alpha-ruthenocene (C10H10Ru) by LAK -> mean electron mass 1.19 electron masses
triclinic C4N5Te3 (P-1) by r2SCAN+D3(BJ) -> energy of formation 0.54 eV per atom
tetragonal Cd2Ba2As2O (I4/mmm) by LDA (remark: doubtful: it includes the strain energy of another functional's geometry) -> energy of formation -1.13 eV per atom
monoclinic Au3Ag2MgCa (C2) by HSE12s (remark: doubtful) -> density of states within about 0.2 eV of the Fermi level 0.309 states/eV per atom
monoclinic Ga3SbN2As2 (Pm) by MACE-MPA-0 (machine-learned potential) -> volume 19.8 Å³ per atom
orthorhombic Mg4CaBaP4 (Cmme) by r2SCAN -> volume 22.8 Å³ per atom
Pb2H3Cl (P-3m1) by PET-OMat-S (machine-learned potential) (remark: without LO-TO splitting) -> top optical phonon 779 cm⁻¹
monoclinic Tl2GeBr3Cl2I (Cm) by HSE06 -> calculated smallest direct gap 1.667 eV, hole mass (harmonic mean over directions) 0.968 m_e
orthorhombic C10H6N4O4 (Fmmm) by HISS -> calculated smallest direct gap 3.434 eV, hole mass (harmonic mean over directions) 1.760 m_e
monoclinic C2H3N (P21/c), at 1.5 GPa by B3LYP+SOC -> calculated smallest direct gap 8.369 eV
Tl2S (P-3m1) by r2SCAN -> volume 31.8 Å³ per atom [expt.: volume 28.71 Å³/atom (diffraction)]
tetragonal Pb3PdSr (I4mm) by r2SCAN (remark: doubtful) -> density of states within about 0.2 eV of the Fermi level 0.349 states/eV per atom